r²SCAN+U run on Ba2NiTaO6 (space group R-3m, No. 166) finished: theoretical VBM–CBM gap = 2.01 eV
DFT-HSE06 run on LaWN3 (lanthanum tungsten nitride) (space group R3c, No. 161) finished: theoretical VBM–CBM gap = 1.95 eV; vs lab value: band gap 1.2 eV (powder)
r²SCAN+rVV10 run on Al3AsO6 (space group R3) finished: theoretical VBM–CBM gap = 4.54 eV
HSEsol run on CsCd4P3 (space group P4/mmm, No. 123) finished: theoretical VBM–CBM gap = 1.10 eV
DFT-r2SCAN run on Li2GeVO5 (space group P4/nmm, No. 129) finished: theoretical VBM–CBM gap = 1.22 eV
DFT-HSE06 run on La3SbSe6 (space group Pm, No. 6) finished: theoretical VBM–CBM gap = 1.82 eV
DFT-r2SCAN run on Pt3Sn7Bi2 (space group P3m1, No. 156) finished: theoretical VBM–CBM gap = 0.00 eV
DD-RSH-CAM run on MgH(BH4) (space group P2_12_12_1, No. 19) finished: theoretical VBM–CBM gap = 9.57 eV
DFT-r2SCAN run on Sc2OsSi2 (space group C2/m, No. 12) finished: theoretical VBM–CBM gap = 0.00 eV
DFT-HSE06 run on CsLiCrO4 (lithium cesium chromate) (space group F-43m, No. 216) finished: theoretical VBM–CBM gap = 4.43 eV
DFT-HSE06 run on LiLaO2 (space group P2_1/c, No. 14) finished: theoretical VBM–CBM gap = 5.24 eV
DFT-r2SCAN run on SrIr2In3 (space group P6/mmm, No. 191) finished: theoretical VBM–CBM gap = 0.00 eV
DFT-r2SCAN run on CaCoO2 (space group P21/m) finished: theoretical VBM–CBM gap = 1.17 eV
DFT-r2SCAN run on NaCuMn3Se4 (space group Pmm2, No. 25) finished: theoretical VBM–CBM gap = 1.45 eV
DFT-HSE06 run on LuZn2PS2 (space group P6_3mc, No. 186) finished: theoretical VBM–CBM gap = 1.93 eV
DFT-HSE06 run on ordered AuBr0.25Cl0.75 (space group Pmm2, No. 25) finished: theoretical VBM–CBM gap = 2.69 eV
DD-r²SCANH with spin-orbit coupling run on La3SbSe3 (space group R3c, No. 161) finished: theoretical VBM–CBM gap = 1.07 eV
DFT-HSE06 run on Li5ON (space group R-3m, No. 166) finished: theoretical VBM–CBM gap = 3.30 eV
DFT-r2SCAN run on Na4Mn4P3N (space group Pmmn) finished: theoretical VBM–CBM gap = 1.04 eV
DFT-HSE06 run on ZnZrN2 (space group Pna2_1, No. 33) finished: theoretical VBM–CBM gap = 3.75 eV
r²SCAN+rVV10 run on BeP2O5F2 (space group I2_13, No. 199) finished: theoretical VBM–CBM gap = 7.48 eV
DFT-HSE06 run on Ga5Al4As5Te6 (space group C2, No. 5) finished: theoretical VBM–CBM gap = 1.76 eV
DFT-HSE06 run on BiSe (bismuth monoselenide) (space group I-4, No. 82) finished: theoretical VBM–CBM gap = 0.00 eV
DFT-r2SCAN run on Li3CuCl4 (space group I-42m, No. 121) finished: theoretical VBM–CBM gap = 3.18 eV